DFT results

Formula; Space group; Case; Functional; Remark; top zone-centre optical mode [1/cm]; measured
Hf3Rh2Cu; P4/mmm; on the lattice of Hf3Co2Cu; SevenNet-l3i5 (machine-learned potential); without LO-TO splitting; 166; -
Sc4AsP2Te; Cmmm; -; r2SCAN; without LO-TO splitting; 301; -
TiTa2W; P4/mmm; on the lattice of TiTa2Cr; PBEsol; without LO-TO splitting; 270; -
AgZn3InS5; P1; at 4 GPa; r2SCAN; without LO-TO splitting; 369; -
GaAl3As4; P-3m1; -; r2SCAN; without LO-TO splitting; 367; -
Nb3Sc2Zn; P4/mmm; on the lattice of Zr3Sc2Zn; r2SCAN; without LO-TO splitting; 171; -
MoIr3; P63/mmc; +1.2% biaxial strain in the (11-20) plane; PET-MAD-S 1.6 (machine-learned potential); without LO-TO splitting; 190; -
ScZrN2; P4/mmm; -; r2SCAN; without LO-TO splitting; 501; -
Ge3HfO8; Cmmm; -; PBEsol; without LO-TO splitting; 823; -
silver tetraiodozincate; I-4; -; HISS+SOC; without LO-TO splitting; 177; -
PbMg2S2Se; Cmc21; -; r2SCAN; without LO-TO splitting; 362; -
As4Se7; P-1; -; r2SCAN+D3(BJ); without LO-TO splitting; 275; -
ordered In0.5Ga0.5Te; P3m1; +1.2% biaxial strain in the (0001) plane; r2SCAN+D3(BJ); without LO-TO splitting; 245; -
Sn2GeSi9; P3m1; -1.2% uniaxial strain along [0001]; SevenNet-l3i5 (machine-learned potential); without LO-TO splitting; 426; -
LiSrCuF6; P312; +1.5% uniaxial strain along [1-100]; SevenNet-0 (machine-learned potential); without LO-TO splitting; 436; -
SrCa2Zn2; Cmmm; -; r2SCAN; without LO-TO splitting; 173; -
ordered In0.5Ga0.5P0.5As0.5; Pmm2; -; PBEsol; without LO-TO splitting; 335; -
PdAg2Sn4; R-3m; on the lattice of PdCu2Sn4; SevenNet-0 (machine-learned potential); without LO-TO splitting; 208; -
CsH2I; Pmmn; +2.4% biaxial strain in the (001) plane, other dimensions held; r2SCAN; without LO-TO splitting; 4342; -
Mo3Cr5; P4/mmm; -; r2SCAN; without LO-TO splitting; 322; -
Au2BrI; P-421m; at 1 GPa; r2SCAN+D3(BJ); without LO-TO splitting; 232; -
NbRhGe; F-43m; -; PET-OMAD-S (machine-learned potential); without LO-TO splitting; 247; -
tetragonal yttrium dicarbide; I4/mmm; -; LDA; without LO-TO splitting; 1687; -
Zn4SnSb; P4/mmm; -; MACE-MPA-0 (machine-learned potential); without LO-TO splitting; 161; -
NbTi3Ge2; I4mm; -; HSE06; without LO-TO splitting; 385; -
BeZn4S3Te2; R3m; +2% biaxial strain in the (10-10) plane; PET-OMat-S (machine-learned potential); without LO-TO splitting; 470; -
Co3ZnAl2; P4/mmm; -; HSE06; without LO-TO splitting; 424; -
MoIrAl; Imma; -; PBEsol; without LO-TO splitting; 377; -
Ca3Ag2; Immm; -; PBEsol; without LO-TO splitting; 187; -
SrZn2P2; P-3m1; -; PBEsol; without LO-TO splitting; 298; SrZn2P2 (P-3m1): highest zone-centre phonon = 313 cm⁻¹ (film, Raman)
SrCaMgAsSb; Cmc21; -; r2SCAN; without LO-TO splitting; 272; -
silver indium telluride; R3m; -; HSE03; without LO-TO splitting; 191; AgInTe2 (I-42d): highest zone-centre phonon = 168 cm⁻¹ (far-infrared reflectivity)